Simulation summary

Formula & Symmetry & System & Functional & Result & measured \\
\hline
Co2MnO5(OH) & Pnma & - & r²SCAN & site magnetic moment (max.) 2.43 μB; magnetization 0.30 T; lowest energy among non-FM spin configurations, referenced to FM -4 meV per magnetic atom & - \\
monoclinic zirconium dioxide & P2_1/c & - & AFQMC on cohesion (with the RPA's size correction) & atomisation energy per atom calculated with AFQMC 7.67 eV per atom; relative correlation contribution to the cohesive energy 31 % & cohesive energy 7.562 eV per atom (monoclinic, 0 K) \\
Tm2GeTe4 & Pc & - & r2SCAN+rVV10 & volume 31.4 A^3/atom & - \\
Tc4Os3Al & Pmma & - & r²SCAN & E_form -0.13 eV per atom & - \\
Ba2ZnAs2 & Ibam & - & r²SCAN & volume 30.7 A^3/atom & volume 30.14 Å³/atom (200 K, diffraction) \\
Cd4AlPTe4 & P2_1 & - & r2SCAN+rVV10 & E_form -0.47 eV per atom & - \\
Au2VSb & P-1 & - & r2SCAN+rVV10 & site magnetic moment (max.) 2.41 μB; magnetization 0.00 T; absolute value of the spin polarization at EF 0.00 %; lowest energy among non-FM spin configurations, referenced to FM -119 meV per magnetic atom & - \\
Mg19SbCN9S2 & P6_3/mmc & (10-12) surface & r²SCAN & surface energy σ 1.53 J m⁻² & - \\